Computed values

monoclinic CaLa3Fe4O12 (No. 6); r2SCAN meta-GGA; compression modulus 176 GPa
triclinic Ba4VN4 (No. 2); r2SCAN meta-GGA; compression modulus 38 GPa
monoclinic Cu2MgSiTeSe3 (No. 8); r2SCAN+rVV10; compression modulus 65 GPa
SmMoO4Cl (C2/m); r2SCAN+rVV10; compression modulus 78 GPa
tetragonal Ni6GaTe2 (No. 107); r2SCAN meta-GGA; compression modulus 124 GPa
orthorhombic YAsTe (No. 62); r2SCAN meta-GGA; compression modulus 68 GPa
tetragonal TlInTe2 (I4/mcm); r2SCAN meta-GGA; compression modulus 23 GPa; vs observed: bulk modulus = 19.4 GPa (tetragonal TlSe-type (B37), powder, high-pressure synchrotron XRD)
Ca2Sb2S5 (P21/c); r2SCAN+rVV10; compression modulus 38 GPa
hexagonal Sc3Pt5 (No. 189); r2SCAN meta-GGA; compression modulus 156 GPa
KTlGeTe5 (I4/mcm); r2SCAN+rVV10; compression modulus 24 GPa
monoclinic InSb2Se3 (No. 12); r2SCAN+rVV10; compression modulus 22 GPa
monoclinic AgGe2As3 (No. 9); r2SCAN+rVV10; compression modulus 67 GPa
monoclinic InAlTe3 (No. 9); r2SCAN meta-GGA; compression modulus 23 GPa
orthorhombic Fe5Pd (No. 65); r2SCAN meta-GGA; compression modulus 181 GPa
monoclinic Sr3HgV12O32 (No. 12); r2SCAN+U; compression modulus 63 GPa
monoclinic In5Se (No. 12); r2SCAN+rVV10; compression modulus 37 GPa